Computed values

compound, symmetry, system, theory, remark, bulk modulus K [GPa], measured
Zr2CoPdSi2, "C2/m, No. 12", -, HSE06, -, 181, -
B3Al5As3Bi5, "R3m, No. 160", -, PET-MAD-S 1.6 (machine-learned potential), -, 59, -
Bi3O4I, "P4/mmm, No. 123", -, r²SCAN, -, 67, -
PdSe, P63/mmc, -, MACE-MPA-0 (machine-learned potential), -, 113, -
Zr2Cr2CN3, Imm2, -, SevenNet-l3i5 (machine-learned potential), -, 207, -
MgAgP, "P4/nmm, No. 129", -, r²SCAN, -, 85, -
ruthenium monoboride (RuB), "Immm, No. 71", -, PBEsol, -, 312, RuB (P-6m2): bulk modulus 261 GPa (powder)
CaTiSeO6, "P312, No. 149", at the lattice parameters of CaGeSeO6, PBEsol, -, 131, -
MoIrCu2Al2, "Fmm2, No. 42", -, PET-OMat-S (machine-learned potential), -, 167, -
Sc3Sb2Se, "Immm, No. 71", -, HSE06, -, 77, -
SrAgTeF, "P4/nmm, No. 129", -, SevenNet-l3i5 (machine-learned potential), -, 44, -
WPt2Co, "Cmcm, No. 63", -, MACE-MPA-0 (machine-learned potential), -, 293, -
WNi4, I4/m, -, MACE-MPA-0 (machine-learned potential), -, 228, -
NiHgC6N6, "Fm-3m, No. 225", -, HSE06, -, 47, -
LuZrSi2, Amm2, on the lattice of YLuSi2, PET-OMat-S (machine-learned potential), -, 75, -
Mg2ZnSb2, "P3m1, No. 156", -, PBEsol, -, 49, -
Cr3NiP4, "Cc, No. 9", -, PET-OMat-S (machine-learned potential), -, 146, -
Nb8Cd, I4/mmm, -, GFN1-xTB (tight binding), -, 83, -
Na2AgCl, Cmcm, -, SevenNet-0 (machine-learned potential), -, 17, -
CoNi2Cu2Al5, "P4mm, No. 99", -, PET-OMat-S (machine-learned potential), -, 142, -
Y2AuZn3, "P4mm, No. 99", -, r²SCAN, -, 75, -
TaPtCoZn, "F-43m, No. 216", -, r²SCAN, not the ground state, 208, -
V4SnC2Se, "P-6m2, No. 187", -, SevenNet-0 (machine-learned potential), -, 178, -
RbKNaSb, "P6_3mc, No. 186", -, PBEsol, -, 14, -